Crystal; Space group; System; Theory; Remark; Result; lab value
LaPtP; P6₃/mmc; -; DFT (r2SCAN); -; net magnetic moment 0.00 μB per atom; -
LiBeN; P4/nmm; -; DFT (r2SCAN); -; "density 2.32 g/cm³; energy above competing phases 31 meV/atom; cohesive energy 4.36 eV/atom"; -
Y₃Au₄Si₄; Immm; -; DFT (r2SCAN); -; net magnetic moment 0.00 μB per atom; -
Pr₂NiZrO₆; P2₁/c; -; r2SCAN+U; 4f moments left out; "largest atomic moment 1.71 μB; magnetisation 0.00 T; lead of parallel spins over the best other order -4 meV per magnetic atom"; -
BaCaTi₂O₆; R3; -; DFT (r2SCAN); -; "density 4.99 g/cm³; energy above competing phases 44 meV/atom; cohesive energy 6.44 eV/atom"; -
corundum-type Ga₂O₃; -; -; DFT (PBE); -; volume 10.1 Å³ per atom; Ga2O3 (C2/m): volume 10.44 Å³/atom (273 K, diffraction)
ordered Na₀.₅Li₀.₅Cl; P4̄m2; -; r2SCAN0; -; "computed least direct gap 7.61 eV; density 1.72 g/cm³; energy above competing phases 71 meV/atom"; -
CeIrSi; P2₁3; -; DFT (PBE); -; "density 9.48 g/cm³; energy above competing phases 59 meV/atom; cohesive energy 6.32 eV/atom; states at Fermi level 1.85 per eV per atom"; -
AgMnF3; R3m; -; r2SCAN+U; -; computed band gap 0.61 eV; -
NiGaO(PO₄); C2/m; -; DFT (r2SCAN); -; "largest atomic moment 1.64 μB; magnetisation 0.00 T; lead of parallel spins over the best other order -2.6 meV per magnetic atom"; -
Ta₂Te; P4/mmm; -; r2SCAN+rVV10; -; "density 12.54 g/cm³; energy above competing phases 6 meV/atom; cohesive energy 6.64 eV/atom; states at Fermi level 0.51 per eV per atom"; -
Co₂As₂O₇; Amm2; -; r2SCAN+U; -; "largest atomic moment 2.62 μB; magnetisation 0.00 T; lead of parallel spins over the best other order -5 meV per magnetic atom"; -
SrSnN₂; Pna2₁; -; DFT (r2SCAN); -; "density 5.54 g/cm³; energy above competing phases 6 meV/atom; cohesive energy 4.14 eV/atom"; -
K₂Be₅H₁₂; P1; -; DFT (r2SCAN); -; volume 10.3 Å³ per atom; -
SrPt₂Cu₂Si₄; P4₂mc; non-spin-polarized; DFT (r2SCAN); -; volume 16.4 Å³ per atom; -
K3Mg2F7; I4/mmm; -; GW (G₀W₀@r2SCAN); -; computed band gap 11.48 eV; -
HgCd₂I₆; F222; -; DFT (PBE); -; "density 3.11 g/cm³; energy above competing phases 12 meV/atom; cohesive energy 1.57 eV/atom"; -
hexagonal La(OH)3; P63/m; -; hybrid DFT (HSE06); -; computed least direct gap 5.41 eV; -
Rb₃CuSnO₅; P2₁/m; -; r2SCAN+rVV10; -; volume 18.8 Å³ per atom; -
quadruple perovskite TmCu₃Fe₄O₁₂; -; -; r2SCAN+U; -; formation energy -1.61 eV per atom; -
CuMg₂GaS₄; Pc; -; hybrid DFT (HSE06); -; computed band gap 3.07 eV; -
BaMgSi; P4/nmm; -; DFT (r2SCAN); -; formation energy -0.48 eV per atom; -
BeMoN₂; P6₃mc; -; DFT (r2SCAN); -; formation energy -0.91 eV per atom; -
TiVF₆; R3̄; transition: Curie; r2SCAN+U fit to orders, mean field; -; mean-field Curie temperature by the fit to orders 89 K; -